DFT results

According to SevenNet-0 (machine-learned potential), tetragonal MnPtAgPb in P-42m, #111 has a highest zone-centre vibration of the computed cell of 157.6 cm⁻¹ and an energy relative to the F-43m order of 27.10 meV/atom.
At the r²SCAN level, hexagonal Mg4As2Te in P-6m2, #187 shows a mean electron effective mass of 0.16 m_e.
According to PBEsol, orthorhombic ordered Mo0.75W0.25Si2 in Immm, #71 has a density of states within about 0.4 eV of the Fermi level of 0.126 states/eV per atom.
According to PBE, cubic Tb4NiCd in F-43m, #216 has a volume of 25.9 Å³/atom.
According to PBE, hexagonal Hf9Mn4As in P6_3/mmc, #194 has a largest spin moment on one atom of 1.200 μB.
According to PBE, monoclinic YIn2Al2N5 in Cm, #8 (+2% axial strain along [010] at fixed cross-section) has a mean distance to the nearest neighbour of 2.007 Å, a shortest distance from Al to its first shell of neighbours of 1.900 Å and a longest distance from Al to its first shell of neighbours of 2.014 Å.
According to PBE, orthorhombic TiVO4 in Cmmm, #65 ((001)-plane biaxial strain: +2%) has a net magnetic moment of 0.17 μB/atom.
At the PBEsol level, GaAlNSb in R3m (at 4 GPa) shows a volume of 16.9 Å³/atom.
When MnNi3 (Pm-3m) is measured, the saturation moment per atom is 1.02 μB (atomically ordered). At the PBE level, Cu3Au-type MnNi3 shows a net magnetic moment of 1.23 μB/atom.
According to PBEsol, orthorhombic Sn2GeSiO8 in Cmmm, #65 (ε_[010] = +1.5%, uniaxial) (remark: doubtful: the differences between the cells may be largely numerical noise or rounding) has a hole mass (harmonic mean over directions) of 1.399 m_e.
At the PBEsol level, rhombohedral GaAlO3 in R3m, #160 shows a hole mass (harmonic mean over directions) of 0.802 m_e.
At the PBE level, Sr2CdGaBi4 in I-4m2 shows a density of 7.930 g/cm³, a mean distance to the nearest neighbour of 3.271 Å, a lattice constant a of 4.837 Å and a mean distance from the Ga site to its 12 nearest neighbours of 3.392 Å.
At the PBE level, triclinic SnGeSi2O8 in P1, #1 ((001)-plane biaxial strain: +1%) shows a volume of 16.7 Å³/atom.
In the lab, MnSe (F-43m) shows a volume of 24.64 Å³/atom (diffraction). At the LDA level, β-MnSe (remark: not the ground state) shows a volume of 22.1 Å³/atom.
According to SevenNet-0 (machine-learned potential), InAlO3 in R3c (+2% uniaxial strain along [1-100], other dimensions held) has an energy relative to the unstrained cell of 4.125 meV/atom and a uniaxial stress, positive in tension of 6.125 GPa.
According to optB88-vdW, monoclinic ordered Ta0.2Nb0.8As in C2/m, #12 has a volume of 18.8 Å³/atom.
According to PET-OMat-S (machine-learned potential), cubic Ag2O in Pn-3m, #224 (ε_[110] = +0.8%, uniaxial) has an energy relative to the unstrained cell of -0.273 meV/atom and a uniaxial stress, positive in tension of -0.208 GPa.
Experimentally, CdSiO3 (P21/c) has a volume of 12.62 Å³/atom (293 K, diffraction). At the MACE-MPA-0 (machine-learned potential) level, rhombohedral CdSiO3 in R-3c, #167 shows a volume of 9.5 Å³/atom.
At the r2SCAN+D3(BJ) level, tetragonal SiO2 in P4_12_12, #92 (under an applied pressure of 6 GPa) (remark: doubtful: it includes the strain energy of another functional's geometry) shows an enthalpy relative to the I4/mmm structure of -201.9 meV/atom.
According to GFN1-xTB (tight binding), W4GaS8 in F-43m has a volume of 17.9 Å³/atom.
According to PBEsol, monoclinic PtNi3SiGe3 in Pm, #6 ((001)-plane biaxial strain: -1%) has a lattice constant a of 5.308 Å, a lattice constant b of 3.441 Å, a lattice constant c of 5.885 Å, a density of 9.534 g/cm³, a mean distance to the nearest neighbour of 2.336 Å and a shortest distance from Si to its first shell of neighbours of 2.233 Å.
At the GW (G0W0@PBE) level, Mg2Pb in Fm-3m (at 1.5 GPa) shows a calculated band gap of 0.19 eV.
At the PBEsol level, rhombohedral AlBN2 in R3m, #160 ((0001)-plane biaxial strain: -1%) (remark: without LO-TO splitting) shows a highest zone-center phonon frequency of 1025 cm-1.
According to PBE, monoclinic HfCO4 in Cc, #9 has a mean distance from the Hf site to its 5 nearest neighbours of 2.041 Å.
As measured, Cs2ReCl6 (Fm-3m) has a volume of 29.96 Å³/atom (diffraction). According to r²SCAN, cubic Cs2ReCl6 in Fm-3m, #225 has a volume of 30.9 Å³/atom.
According to PBE, C15 HfNi2 in Fd-3m, #227 (remark: doubtful: it includes the strain energy of another functional's geometry) has a formation energy of -0.47 eV/atom.
At the r²SCAN level, GaN ((0001)-plane biaxial strain: +1%) shows a lowest optical phonon at the zone centre (negative if imaginary) of 143.6 cm⁻¹.
In the lab, BaTiO3 (P4mm) shows a band gap of 3.3 eV (n-type). At the PBEsol level, rhombohedral BaTiO3 in R3m, #160 ((0001)-plane biaxial strain: +3%) shows a calculated band gap of 2.47 eV.
At the r²SCAN level, orthorhombic CaCO3 in Pnma, #62 ((001)-plane biaxial strain: -1.6%) shows a mean electron effective mass of 1.26 m_e.
Measurements on GaP (sphalerite, F-43m) find a formation enthalpy of -24.8 kcal/mol (298 K, from cell with red phosphorus, emf). At the WC level, wurtzite GaP in P6_3mc, #186 (remark: doubtful: it includes the strain energy of another functional's geometry) shows a formation energy of -0.40 eV/atom.
At the PET-OMat-S (machine-learned potential) level, trigonal ScAl2N3 in P3m1, #156 ((0001)-plane biaxial strain: +1%) shows a volume of 12.1 Å³/atom.
At the HSE06@PBE level, rhombohedral ordered Ga0.5Al0.5Sb in R3m, #160 (ε_[0001] = -1.5%, uniaxial) shows a calculated band gap of 0.71 eV.